Within EAM (force field), the (11-20) face of Cu2Ag2Co3 (R3m) (6.5 Å slab) is found to have a surface energy σ of 1.5 J/m^2. Within DFT (r2SCAN), a neutral Ni vacancy in ZrNi4Cu (F-43m) (24-atom cell, from the pure elements) is found to have an E_form of 1.7 eV. Within PET-OMat-S+D3(BJ) (machine-learned potential), the (11-20) face of ZnCd3MgTe5 (R3m) (9.0 Å slab) is found to have a surface energy σ of 0.4 J/m^2. GaCuNiLa (R3m) was studied in DFT (r2SCAN), where its lattice constant a equals 4.220 Å and its unit-cell parameter c equals 14.71 Å. CoCu2Ba2O2Se2 (I4/mmm) was studied in DFT (r2SCAN), where its maximum local spin moment equals 2.424 μB. The (100) face of VHfGe (P4/nmm) (11.0 Å slab) was studied in r²SCAN+SOC, where its electronic DOS in a window of about ±0.2 eV centered on the Fermi energy equals 0.672 states/eV per atom. Within DFT (r2SCAN), Zr at the Nb position (Zr_Nb) in WNbTiO8 (Amm2) (1/4 substitution) (remark: doubtful: two programs disagree under PBEsol) is found to have a ΔE_sub of 0.2 eV. Li substituting for Mg in Sr4Mg3 (Cmmm) (1 in 12) was studied in DFT (r2SCAN), where its lattice constant a equals 6.733 Å, its b equals 11.66 Å, its unit-cell parameter c equals 7.169 Å, its mean distance between the dopant and its 12 nearest neighbours equals 3.778 Å and its ΔV_atom/V_atom equals 0.526 %. Cr at the Si position (Cr_Si) in β-Y2Si2O7 (C2/m) (doped with 16.7% chromium) was studied in TASK (remark: doubtful), where its calculated largest eigenvalue gap in the neighborhood of the Fermi level equals 1.971 eV. Hg3PbTe4 (P-43m) was studied in hybrid DFT (HSE06) (remark: doubtful), where its calculated largest eigenvalue gap in the neighborhood of the Fermi level equals 0.504 eV and its calculated HOMO-LUMO gap equals 0.504 eV. Within hybrid DFT (HSE06), a neutral Se monovacancy (V_Se) (next to 2 Mn) in MnGdCsSe3 (Cmcm) (supercell of 36 atoms) (remark: not the ground state; doubtful) is found to have a calculated largest eigenvalue gap in the neighborhood of the Fermi level of 1.618 eV. A neutral Ga antisite on the P site (Ga_P) (site 2 of 5) in AlGa5P5Sb (Pmm2) (supercell of 24 atoms) was studied in r²SCAN+D4, where its calculated HOMO-LUMO gap equals 0.000 eV. A neutral Ca antisite on the Ta site (Ca_Ta) in TaLaCa2N4 (Pmn21) (supercell of 32 atoms) was studied in TPSS, where its total spin magnetic moment of the cell equals 0.942 μB and its maximum local spin moment equals 0.400 μB. Within PET-OMat-S (machine-learned potential), Fe3S4 (C2/m) is found to have a V/N of 13 Å3/atom. As measured, Fe3S4 (R-3m) has a volume of 17.13 Å³/atom (diffraction). Within DFT (r2SCAN), Zn substituting for Mg (site 1 of 2) in Mg3In2Ge3N8 (P-4) (1 in 6) is found to have a ΔE_sub of 1.6 eV. The (10-10) surface of DyAgSi (P-62m) (6.0 Å film) was studied in DFT-PBEsol, where its spin polarization ratio near the Fermi energy equals -83.45 % and its maximum local spin moment equals 4.769 μB.